DFT results

GaAgSe2 (P42/m, tetragonal) was studied in PBEsol, where its volume equals 29.5 Å^3/atom. Measurements on GaAgSe2 (I-42d) find a volume of 24.26 Å³/atom (diffraction).